Computed values

At the r2SCAN level, La2ScPd4Ga3 intermetallic [P-4m2] shows an elastic modulus c11 of 116 GPa, an elastic modulus c12 of 81.2 GPa, an elastic modulus c13 of 92.2 GPa, an elastic modulus c33 of 126 GPa, an elastic modulus c44 of 26.3 GPa and an elastic modulus c66 of 20.0 GPa.
According to r2SCAN, Ir-193 Mossbauer data on LaIr2Sn2 intermetallic [P21/m] has a mean isomer shift δ with respect to metallic iridium of 0.28 mm/s.
According to r2SCAN, Hf3Zr2Sn intermetallic [Cmmm] has a free-carrier plasma frequency of 2.84 eV, a Fermi-surface rms average of v_F of 3.31 ×10⁵ m/s, a λ × ρ_0 of 21.0 ×10⁻¹⁶ Ω m², a plasma frequency along the direction where it is lowest of 2.30 eV, a largest principal plasma frequency of 3.27 eV and a figure of merit ρλ along the optimal transport axis of 16.4 ×10⁻¹⁶ Ω m².
According to r2SCAN, LiCa2HgF8 (lithium calcium mercury fluoride) [P-1] has a nearest-neighbour Li–F distance of 1.98 Å, a nearest-neighbour Hg–F distance of 2.07 Å and a nearest-neighbour Ca–F distance of 2.23 Å.
At the r2SCAN level, HfZr2Ni2Pd2As4 [Pm] shows a free-carrier plasma frequency of 0.99 eV, a Fermi-surface rms average of v_F of 2.38 ×10⁵ m/s, a λ × ρ_0 of 127 ×10⁻¹⁶ Ω m², a plasma frequency along the direction where it is lowest of 0.75 eV, a largest principal plasma frequency of 1.13 eV and a figure of merit ρλ along the optimal transport axis of 90.9 ×10⁻¹⁶ Ω m².
At the r2SCAN level, RbUO3Br [P21/m] shows a V_zz(Rb) of 3.30 ×10²¹ V/m², a η of the EFG at Rb of 0.34, a magnitude of C_Q(Rb) of 10.6 MHz, a frequency of the uppermost Rb NQR line of 5.43 MHz, a V_zz(U) of 59.8 ×10²¹ V/m² and a η of the EFG at U of 0.84.
Experimentally, LaNiO3 (R-3c) has a bulk modulus of 188 GPa (powder, room-temperature measurement). At the r²SCAN+U level, LaNiO3 [Pm-3m] shows a logarithmic derivative of the magnetic moment with respect to volume of 1.32 and a B of 192 GPa.
According to r2SCAN, Pt3AgB (platinum silver boride) [P-6m2] has an unscreened free-carrier plasma energy ħω_p of 6.20 eV, a smallest principal value of unscreened ħω_p of 5.29 eV, an energy of the lowest plasmon mode of 15.87 eV, a plasmonic quality factor −ε_1/ε_2 at 633 nm of 0.49, a fraction of incident sunlight absorbed by an opaque specimen of 36 % and a visible transmittance T_vis at a film thickness of 10 nm of 27 %.
According to r2SCAN, Hf2ZrIrAg2Al3 [Amm2] has a nearest-neighbour Ag–Al distance of 2.60 Å, a nearest-neighbour Ir–Al distance of 2.61 Å, a nearest-neighbour Hf–Ir distance of 2.70 Å and a nearest-neighbour Zr–Ir distance of 2.75 Å.
According to r2SCAN, Zr5GaSi3 (zirconium gallium silicide) [P63/mcm] has a ρλ figure of merit along the worst transport axis of 32.9 ×10⁻¹⁶ Ω m².
According to r2SCAN, Cr2NiIr2 intermetallic [C2/m] has an ε′(633 nm) of -8.1 and an imaginary relative permittivity (2nk) at 633 nm of 41.
According to r2SCAN, Ti2FeIr2CuAl2 [P-4m2] has a formation enthalpy of -0.76 eV/atom.
According to r2SCAN, V4WFe intermetallic [P4/mmm] has an interband ε_2 at 0.5 eV of 102, an interband ε_2 at 0.75 eV of 56, an interband ε_2 at 1 eV of 52, an interband ε_2 at 1.25 eV of 43, an interband ε_2 at 1.5 eV of 35 and an interband ε_2 at 2 eV of 27.
At the r2SCAN level, La2Rh3Ir2B4 (lanthanum rhodium iridium boride) [Fmmm] shows an elastic modulus c44 of 85.9 GPa, an elastic modulus c55 of 102 GPa and an elastic modulus c66 of 85.8 GPa.
At the r²SCAN+rVV10 level, PtVSe4 (platinum vanadium selenide) [Cm] shows a platinum 5d occupation number per atom of 8.4, a band center ε_5d − E_VBM of occupied Pt states of -4.58 eV, a vanadium 3d occupation number per atom of 3.8, a band center ε_3d − E_VBM of occupied V states of -2.09 eV, a selenium 4p occupation number per atom of 4.3 and a band center ε_4p − E_VBM of occupied Se states of -3.32 eV.
At the r2SCAN level, Pt5Cu6Au intermetallic [Cmmm] shows a mean Pt Bader volume of 17.1 Å³, a mean Cu Bader volume of 10.2 Å³ and a mean Au Bader volume of 17.0 Å³.
According to r²SCAN+rVV10, Sr2Rh3PdBi4 [P-4m2] has a V/N of 24.1 Å³/atom.
According to r2SCAN, Ni2HfSb [P63/mmc] has a lightness in the CIE L*a*b* color space of 74, an a* of 0.00, a color parameter b* of 3 and a C*_ab of 3.
According to r2SCAN, FePS [Pmn21] has an incompressibility of 150 GPa.
According to r2SCAN, MgNiPdIn intermetallic [F-43m] has a lightness in the CIE L*a*b* color space of 78, an a* of -6, a color parameter b* of 8 and a C*_ab of 10.
According to HSE06, ZnCo2S4 [Fd-3m] has a calculated minimum direct band gap of 2.49 eV and a calculated E_g (with SOC) of 1.70 eV.
At the r2SCAN level, SrZnOS [Pbca] shows a zinc 3d occupation number per atom of 9.9, a band center ε_3d − E_VBM of occupied Zn states of -5.18 eV, an oxygen 2p occupation number per atom of 5.4, a band center ε_2p − E_VBM of occupied O states of -1.94 eV, a sulfur 3p occupation number per atom of 5.3 and a band center ε_3p − E_VBM of occupied S states of -1.55 eV.
According to r2SCAN, Nb2Pt9Zn intermetallic [P4/mmm] has an elastic modulus c11 of 360 GPa, an elastic modulus c12 of 204 GPa, an elastic modulus c13 of 199 GPa, an elastic modulus c33 of 347 GPa, an elastic modulus c44 of 124 GPa and an elastic modulus c66 of 126 GPa.
According to r2SCAN, TaZnGa2 intermetallic [P4/mmm] has a formation enthalpy of -0.09 eV/atom.
At the r2SCAN level, NbAu2Zn intermetallic [P4/mmm] shows a C_abs/V of a small sphere in water (400–700 nm) of 19 μm²/μm³ and a C_abs/V of a small sphere in water (700–1350 nm) of 4.8 μm²/μm³.
According to r2SCAN, MnNi4Sb (manganese nickel antimonide) [C2/m] has a formation enthalpy of -0.12 eV/atom.
At the r2SCAN level, the 193Ir Mössbauer spectrum of V4RuIr3 [Pmc21] shows a mean isomer shift δ with respect to metallic iridium of 1.30 mm/s.
At the r2SCAN level, Ni12Ga3Al intermetallic [P4/mmm] shows a PDOS(E_F) of nickel 3d orbitals per eV per atom of Ni of 0.55, a PDOS(E_F) of gallium 4s orbitals per eV per atom of Ga of 0.12, a PDOS(E_F) of gallium 4p orbitals per eV per atom of Ga of 0.14 and a PDOS(E_F) of aluminum 3p orbitals per eV per atom of Al of 0.13.
According to r2SCAN, Y2TaNbSi2 (yttrium tantalum niobium silicide) [P-4m2] has an incompressibility of 110 GPa.
At the r²SCAN+U level, Mg31NiO32 [Pm-3m] shows a shear modulus of 134 GPa, a modulus of elasticity of 318 GPa, a Poisson's coefficient ν of 0.18, a ρ of 3.70 g/cm^3, a B of 168 GPa and an A^U of 0.15.
At the r2SCAN level, NaBa3RuO6 [R-3c] shows an incompressibility of 94 GPa.
According to r²SCAN+U+rVV10, RbCoPuCl6 (rubidium cobalt plutonium chloride) [C2] has a Co local moment of -2.68 μB and a Pu local moment of 4.70 μB.